DFT results

formula; space group; system; method; remark; result; experiment
hexagonal TiTa₂N₃; P6̄; -; DFT (PBEsol); -; "density 11.50 g/cm³; mean distance to the nearest neighbour 2.058 Å; lattice constant a 5.136 Å; lattice constant c 2.855 Å; mean distance from the Ti site to its 6 nearest neighbours 2.124 Å"; -
CoAl5; P4/mmm; -; MACE-MPA-0 (machine-learned potential); -; "elastic constant C44 31.45 GPa; Poisson's ratio (Hill average) 0.330; longitudinal speed of sound in a polycrystal 6.398 km/s; transverse speed of sound in a polycrystal 3.223 km/s; elastic Debye temperature 438.8 K"; -
rhombohedral YScO₃; R3̄c; -; DFT (PBEsol); doubtful; "lattice constant c 14.73 Å; mean distance from the Y site to its 6 nearest neighbours 2.237 Å"; -
orthorhombic Sn₄In₃Ag₅; Pmm2; -; r2SCAN meta-GGA; -; density of states within about 0.4 eV of the Fermi level 0.343 states/eV per atom; -
orthorhombic BiSbS₃; Pmc2₁; -; SCAN; doubtful; mean electron mass 0.34 electron masses; -
GaS; -; 2D sheet; HSE06@PBE; -; electron affinity 3.5 eV; -
monoclinic Zn₂CdMgS₄; Cm; -; SevenNet-0 (machine-learned potential); -; lowest optical phonon at the zone centre (negative if imaginary) 59.39 cm⁻¹; -
MoReSn2Se8; P3m1; on the lattice of MoReSn2S8; DFT-LDA; -; density of states within about 0.4 eV of the Fermi level 0.510 states/eV per atom; -
cubic CdFe₅O₈; F4̄3m; at p = 3 GPa; LAK; -; "density of states within about 0.4 eV of the Fermi level 0.324 states/eV per atom; spin polarisation near the Fermi level -47.48 %; largest spin moment on one atom 4.010 μB"; -
B2 AuMg; Pm-3m; -; DFT (PBEsol); -; "density of states within about 0.2 eV of the Fermi level 0.271 states/eV per atom; mean Fermi velocity 13.04 10⁵ m/s; Drude plasma energy (mean over directions) 8.827 eV; resistivity times mean free path, ρλ (mean over directions) 8.766 10⁻¹⁶ Ω m²"; -
BaSrTi2O6; I4mm; +2.4% biaxial strain in the (001) plane, other dimensions held; DFT (PBEsol); -; "energy relative to the unstrained cell 16.78 meV/atom; mean in-plane stress, positive in tension 8.950 GPa"; -
CsCl-type IrLu; -; +0.5% biaxial strain parallel to (001); DFT (PBEsol); -; "energy relative to the unstrained cell 0.608 meV/atom; mean in-plane stress, positive in tension 1.252 GPa"; -
orthorhombic AuMnNa₄O₅; Cmcm; -; PBE+U; -; net moment 0.4 μB per atom; -
Hg2SeTe; R3m; -; PBE+D3(BJ); -; lowest optical phonon at the zone centre (negative if imaginary) 16.89 cm⁻¹; -
polar orthorhombic ZrO₂; -; +1.5% axial strain in the [001] direction; DFT (PBE); -; volume 12 Å³ per atom; unstrained ZrO2 (Pca21): volume 11.28 Å³/atom (diffraction)
monoclinic NbLuO₄; P2/c; -; HSE06@PBE; -; calculated band gap 5.4 eV; -